{"formula": "Mn13Co10B6", "sg": "Fm-3m", "xc": "r²SCAN", "compression modulus [GPa]": 145}
{"formula": "yttrium titanium tantalum oxide YTiTaO6", "sg": "P3", "xc": "r2SCANh", "remark": "without LO-TO splitting", "top zone-centre optical mode [cm^-1]": 775}
{"formula": "Pb2SiS4", "sg": "Fddd", "xc": "DD-r2SCANH with spin-orbit coupling", "calculated band gap Eg [eV]": 2.21}
{"formula": "MoNS", "sg": "R-3m", "case": "temperature: 300", "xc": "Boltzmann equation in r2SCAN+rVV10", "mean phonon thermal conductivity κph at 300 K calculated using r2SCAN with van der Waals corrections [W m⁻¹ K⁻¹]": 72.0, "mean relative phonon linewidth at 300 K (BTE, r2SCAN) [%]": 0.28, "relative coherence contribution to the lattice thermal conductivity at 300 K (BTE, r2SCAN) [%]": 0.07}
{"formula": "CdGe2O2N2", "sg": "R-3m", "xc": "HSE06+D3", "enthalpy of formation [eV/atom]": -0.74}
{"formula": "CoSbSe", "sg": "Pbca", "xc": "r²SCAN", "enthalpy of formation [eV/atom]": -0.29}
{"formula": "PtAl3O6H2", "sg": "P-3m1", "xc": "r²SCAN", "magnetic moment per atom [μB per atom]": 0.00}
{"formula": "PtN2", "sg": "Pa-3", "case": "temperature: 600, bands: hse06, carriers: electrons, doping: 21", "xc": "r2SCAN's bands fitted to HSE06's (with spin-orbit coupling)", "band gap used in the calculation (HSE06 with spin-orbit coupling) [eV]": 2.64}
{"formula": "Cd-In compound CdIn", "sg": "I41/a", "xc": "r²SCAN", "magnetic moment per atom [μB per atom]": 0.00}
{"formula": "TaSiAs", "sg": "P4/nmm", "case": "spin-orbit: if heavy", "xc": "the Boltzmann equation for a metal (r2SCAN, scaled by Ziman's formula, with PBEsol's spin-orbit correction)", "electrical resistivity due to phonon scattering at 77 K in the Ziman approximation, using r2SCAN with any correction for spin-orbit interaction [micro-ohm cm]": 8.32}
{"formula": "SrNiBN", "sg": "P4/nmm", "xc": "r²SCAN", "crystallographic density Dx [g/cc]": 5.40, "formation energy with respect to competing phases [meV/atom]": 29, "atomization energy per atom [eV/atom]": 5.19, "density of states at the Fermi level [per eV per atom]": 0.08}
{"formula": "ZnBeTeSe", "sg": "R3m", "xc": "r2SCAN+rVV10", "crystallographic density Dx [g/cc]": 5.21, "formation energy with respect to competing phases [meV/atom]": 73, "atomization energy per atom [eV/atom]": 3.36}
{"formula": "Cu-Zn compound Cu9Zn5", "sg": "R-3m", "case": "(01-15) surface plane", "xc": "r²SCAN", "E_surf [J/m2]": 1.36}
{"formula": "silver copper oxide AgCuO2", "sg": "P2/m", "xc": "r2SCAN+U", "compression modulus [GPa]": 127, "experiment": "AgCuO2 (C2/m): bulk modulus 118.2 GPa (high-pressure X-ray powder diffraction to 36 GPa)"}
{"formula": "layered monoclinic GeSe2", "xc": "HSE06+D3", "enthalpy of formation [eV/atom]": -0.28, "experiment": "formation enthalpy -102 kJ/mol (by combustion calorimetry in fluorine)"}
{"formula": "barium rhodium fluoride Ba3Rh2F12", "sg": "Pn-3m", "xc": "HSE", "calculated direct band gap [eV]": 4.61, "calculated fundamental gap including spin–orbit effects [eV]": 4.51}
{"formula": "hafnium germanide Hf2Ge3", "sg": "Pmmn", "xc": "r2SCAN+rVV10", "calculated band gap Eg [eV]": 0.00}
{"formula": "hafnium tungsten carbide Hf2WC3", "sg": "R-3m", "xc": "r²SCAN", "volume [Å³/atom]": 11.6}
{"formula": "gallium arsenide GaAs5", "sg": "Pbam", "xc": "r2SCAN+rVV10", "compression modulus [GPa]": 33}
{"formula": "CTe2(100) surface", "sg": "Cmce", "xc": "r2SCAN+rVV10", "E_surf [J/m2]": 0.13}
{"formula": "cobalt germanide Co3Ge", "sg": "P63/mmc", "xc": "r²SCAN", "crystallographic density Dx [g/cc]": 9.18, "formation energy with respect to competing phases [meV/atom]": 117, "atomization energy per atom [eV/atom]": 4.45, "density of states at the Fermi level [per eV per atom]": 0.86}
{"formula": "DyBi2O4Cl(001) surface", "sg": "P4/mmm", "xc": "r²SCAN", "remark": "4f levels left out", "IP [eV]": 6.89}
{"formula": "MoSi2-type ReSi2", "xc": "r²SCAN", "enthalpy of formation [eV/atom]": -0.15, "experiment": "formation enthalpy -16.6 kcal/mol (tetragonal)"}
{"formula": "mercury rhenium oxide Hg2ReO5", "sg": "P-1", "xc": "r²SCAN", "enthalpy of formation [eV/atom]": -1.17}
{"formula": "delta-MoN(30-31) surface", "sg": "P63mc", "xc": "r²SCAN", "E_surf [J/m2]": 2.44}
{"formula": "tungsten oxide WO3", "sg": "P-3c1", "xc": "HSE", "enthalpy of formation [eV/atom]": -2.12, "experiment": "WO3 (P21/c): formation enthalpy -842.9 kJ/mol"}
{"formula": "DyPtIn", "sg": "P-62m", "case": "(10-11) surface", "xc": "r²SCAN", "E_surf [J/m2]": 1.28}
{"formula": "VO(PO4)", "sg": "Imm2", "xc": "r²SCAN", "crystallographic density Dx [g/cc]": 3.29, "formation energy with respect to competing phases [meV/atom]": 17, "atomization energy per atom [eV/atom]": 5.59}
{"formula": "Na-Sn-Bi compound Na3SnBi2", "sg": "P4/mmm", "xc": "r2SCAN+rVV10, from the optical spectrum", "plasma frequency of the conduction electrons [eV]": 7.48}
{"formula": "sodium tin sulfide NaSnS2", "sg": "Fd-3m", "xc": "r2SCAN+rVV10, from the Fermi surface", "average unscreened plasma frequency [eV]": 2.94}
{"formula": "Re4AsS8Br2", "sg": "P-1", "case": "(001) surface", "xc": "r2SCAN+rVV10", "E_surf [J/m2]": 0.17}
{"formula": "K-Sr-Sn-Bi compound K4Sr28Sn11Bi28", "sg": "P23", "case": "temperature: 100", "xc": "r2SCAN+rVV10", "largest principal value of the r2SCAN BTE lattice thermal conductivity tensor at 100 K [W m⁻¹ K⁻¹]": 0.61, "isotope-pure κph at T = 100 K, averaged over directions (BTE, r2SCAN) [W m⁻¹ K⁻¹]": 0.61, "four-phonon scattering rate of heat-carrying phonons normalized to their total rate at 100 K (Boltzmann equation, r2SCAN functional) [%]": 2.6, "κ-weighted median phonon MFP (r2SCAN, BTE, 100 K) [nm]": 71.8, "aa component of the lattice thermal conductivity tensor at 100 K (BTE with r2SCAN force constants) [W m⁻¹ K⁻¹]": 0.61, "b-axis κl at T = 100 K obtained by solving the BTE with the r²SCAN functional [W m⁻¹ K⁻¹]": 0.61}